Calculated properties

LiNbO3-type LiTaO₃, (112̄0) face, 5.2 Å film by r2SCAN+D3(BJ)-ATM → conduction band minimum below the vacuum level 2.2 eV
BaSrBi₄O₈, 2D form by DFT (PBEsol) (remark: doubtful) → conduction band minimum below the vacuum level 2.1 eV
HfNI, 2D form, under -2% of biaxial strain in its plane by revPBE → conduction band minimum below the vacuum level 3.6 eV
β-Ga2O3 (space group C2/m), (100) surface, 12.1 Å film by HSE06@PBE → conduction band minimum below the vacuum level 4.7 eV; vs measured: electron affinity 4 eV (single crystal, (100) face, photoemission spectroscopy)
InGaSe2, Cd substituting for In in a sheet, 1 in 9 by hybrid DFT (HSE06) (remark: doubtful) → conduction band minimum below the vacuum level 5.7 eV
2H-MoTe₂ (space group P6₃/mmc), 2D form, 3 layers by HSE06@PBE → conduction band minimum below the vacuum level 3.6 eV; vs measured: MoTe2 (P63/mmc): electron affinity 4.14 eV (film, 5.6 nm, UPS valence edge combined with the Tauc gap)
trigonal In₂AlNSb₂ (space group P3m1), (112̄0) face, 8.3 Å film by optB88-vdW → conduction band minimum below the vacuum level 4.5 eV
rhombohedral MgCdSe₂ (space group R3m), (112̄0) face, 6.5 Å film by DFT (PBE) → conduction band minimum below the vacuum level 3.9 eV
diamond-cubic Ge (space group Fd3̄m), (001) face, 7.1 Å film, hydrogen-capped by DFT (LDA) → conduction band minimum below the vacuum level 3.5 eV
tetragonal GaNO₄ (space group I4̄), (100) face, 6.8 Å film by DFT (LDA) → conduction band minimum below the vacuum level 5.0 eV
wurtzite AlSb, (112̄0) face, 6.5 Å film by DFT (r2SCAN) → conduction band minimum below the vacuum level 4.5 eV; vs measured: AlSb (zincblende, F-43m): electron affinity 3.6 eV (300 K)
hexagonal WSeTe (space group P6₃mc), 2D form, 3 layers by DFT (LDA) (remark: doubtful) → conduction band minimum below the vacuum level 3.4 eV